Computed values

In the lab, unstrained LuPO4 (I41/amd) shows a thermal conductivity of 11.97 W/(m K) (polycrystal, 98% dense, 293 K, from thermal diffusivity and specific heat). Within PBEsol, xenotime-type lutetium orthophosphate (+3% uniaxial strain along [001]) is found to have a lowest optical phonon at the zone centre (negative if imaginary) of 122.1 cm⁻¹, a mean lattice thermal conductivity at 300 K of 10.75 W/(m K), a lattice thermal conductivity across the c axis at 300 K of 10.39 W/(m K), a lattice thermal conductivity along the c axis at 300 K of 11.47 W/(m K) and a mean lattice thermal conductivity at 300 K with a single isotope of each element of 10.77 W/(m K). Within rVV10, GeSbTe₃ [P2₁/m] (at 2 GPa) is found to have a theoretical band gap of 0.00 eV. Within HSE06, SnGe3 [R-3m] (+1% uniaxial strain along [11-20]) is found to have a theoretical band gap of 0.00 eV. Sr₂TlInBr₅Cl [P1] was studied in PBEsol, where its shear modulus (Hill average) equals 4.93 GPa, its Young's modulus (Hill average) equals 13.60 GPa, its highest zone-centre vibration of the computed cell equals 203.9 cm⁻¹, its energy of mixing from Sr2TlInBr6 and Sr2TlInCl6 in the R3 structure equals 0.598 meV/atom, its Poisson's ratio (Hill average) equals 0.378 and its longitudinal speed of sound in a polycrystal equals 2.450 km/s. Within PBEsol, Cu₇In [Fm3̄m] is found to have a volume of 12.5 Å³/atom. Within r2SCAN, scandium orthoniobate [C2/c] is found to have a static dielectric constant of 28.5. Within MS2, ScIn2N3 [P-3m1] (-1% biaxial strain in the (0001) plane) is found to have an energy relative to the unstrained cell of 3.637 meV/atom and a mean in-plane stress, positive in tension of -4.205 GPa. SrGaAlTe₄ [P4/nbm] was studied in r²SCAN+D3(BJ)-ATM, where its volume equals 32.8 Å³/atom. AlInSbBi [Pmm2] (-1.6% biaxial strain in the (010) plane) was studied in HSE06, where its volume equals 32.8 Å³/atom. As measured, unstrained ThNBr (PbFCl type, P4/nmm) has a = 4.11, c = 7.468 Å. Within r2SCAN, thorium nitride bromide [P4/nmm] (-1% biaxial strain in the (001) plane) is found to have a lattice constant a of 4.031 Å, a lattice constant c of 8.405 Å, a density of 7.927 g/cm³, a mean distance to the nearest neighbour of 2.666 Å, a shortest distance from N to its first shell of neighbours of 2.332 Å and a longest distance from N to its first shell of neighbours of 2.332 Å. cubic Mn₂RuSn [F4̄3m] (on the lattice of Mn2FeSn) was studied in r2SCAN, where its lowest optical phonon at the zone centre (negative if imaginary) equals 170.0 cm⁻¹. Within HSE06, KRbLaYTe4 [P2/m] (+1.6% biaxial strain in the (001) plane) is found to have a longest distance from La to its first shell of neighbours of 3.248 Å and a strain normal to the (001) plane of -1.241 %. Within PET-OMAD-S (machine-learned potential), SnGe9 [Imm2] is found to have a formation energy of 0.02 eV/atom. Ca3Sn2Cu2As4 [P-3m1] was studied in HSE06 (remark: doubtful), where its theoretical band gap equals 0.25 eV. RbLi₂As [R3m] was studied in r2SCAN (remark: doubtful), where its hole mass (harmonic mean over directions) equals 0.541 m_e. BaMgTeSe [Pm] was studied in LDA, where its electron effective mass equals 0.92 m_e.